Simulation summary

BiGa24In8P31 in P1
functional: r²SCANh
net magnetic moment μ: 0.00 Bohr magnetons per atom

BeK2SiS4 in Fddd
functional: HSE
calculated smallest direct gap: 4.74 eV

(0 1 0) Ga3Hg2La surface in Cmcm
functional: r²SCAN
WF: 4.21 eV

Ag2Hg2SiS5 in C2
functional: r²SCAN
hydrogenic donor ionization energy ED: 6.5 meV
orbit radius of a donor electron in the hydrogenic model: 54.8 Å
total (electronic + ionic) dielectric constant ε0 for screening of a point charge: 20.3

Sn2Ga4PtCs in P4/mmm
functional: r²SCAN
bulk modulus: 32 GPa

(1 1 0) B20 cobalt monosilicide surface, treated as non-magnetic
functional: r²SCAN+rVV10
WF: 5.11 eV
observed: CoSi (P213): work function = 4.87 eV (polycrystal)

AlBeFe in C2
functional: r²SCAN
formation energy from the elements: -0.08 eV per atom

lanthanum disilicate in P2_1/c
functional: HSE
average volume per atom: 13.1 Å³/atom
observed: La2Si2O7 (P-1): volume = 13.17 Å³/atom (diffraction)